Computed values

formula  space group  functional  remark  volume [Å^3/atom]  lab value
tetragonal ordered Mg$_{0.4}$Zn$_{0.6}$S  I$\bar{4}$m2  DFT (PBEsol)  -  20.5  -
Cs2SrSn2Se4  C2/m  SevenNet-0 (machine-learned potential)  -  36.6  -
orthorhombic ordered Ba$_{0.75}$Ca$_{0.25}$Te  Cmmm  DFT (PBEsol)  -  39.2  -
trigonal Ta3 W8 Zr1  P3m1  DFT (PBEsol)  -  17.3  -
orthorhombic Cu2 Ge1 S1 Se2  Cmc2$_{1}$  r2SCAN+rVV10  -  20.1  -
LaAuO3  P21/m  DFT (PBEsol)  -  15.4  LaAuO3 (Pbcm): volume 15.02 Å³/atom (diffraction)
monoclinic ordered KTe$_{0.5}$Se$_{1.5}$  P2$_{1}$/c  hybrid DFT (HSE06)  -  38.1  -
orthorhombic Ca1 Ge1 O4 Sr1  Cmcm  hybrid DFT (HSE06)  -  12.3  -
orthorhombic Cu5 Pd3  Cmmm  EAM (force field)  -  13.1  -
tetragonal Ag5 Pt3  P4/mmm  DFT (r2SCAN)  -  16.4  -
monoclinic Co1 Ni3  C2/m  DFT (PBEsol)  -  10.4  -
trigonal Pt1 Se6 Sn1 Ti1  P312  DFT (LDA)  doubtful: it relaxed to a cell whose proportions differ from the given one's by over 8%  22.1  -
tetragonal ordered AlP$_{0.5}$Sb$_{0.5}$  I$\bar{4}$2d  r2SCAN+D3(BJ)  -  24.2  -
In$_{2}$Te$_{5}$(II)  -  rVV10  -  35.8  volume 35.19 Å³/atom (diffraction)
tetragonal Br2 Ca3 Cu2 O4  I4/mmm  rVV10  -  16.2  -
ZnTa2O6  C2  PET-OMat-S (machine-learned potential)  -  12.9  ZnTa2O6 (Pbcn): volume 11.32 Å³/atom (diffraction)
orthorhombic C1 N1 Si1 Ti4  Cmc2$_{1}$  DFT (PBEsol)  -  12.1  -
triclinic I12 K1 Rb3 Sn2  P1  MACE-MPA-0 (machine-learned potential)  -  46.0  -
tetragonal Cd1 Ge1 K2 S4  I$\bar{4}$2m  DFT (PBEsol)  -  23.8  -
monoclinic Ag4 Pt4 Sc3 Y1  Cm  DFT (PBEsol)  -  18.1  -
monoclinic Ag7 Hg1 Pd6  C2  PET-MAD-S 1.6 (machine-learned potential)  -  16.5  -
hexagonal As1 Se3 Ti3  P6$_{3}$/m  DFT (r2SCAN)  -  21.8  -
SiGe3S4  C2  rev-vdW-DF2  -  25.8  -
wurtzite ZnS  P63mc  Stillinger-Weber (force field)  -  19.7  volume 19.81 Å³/atom (diffraction)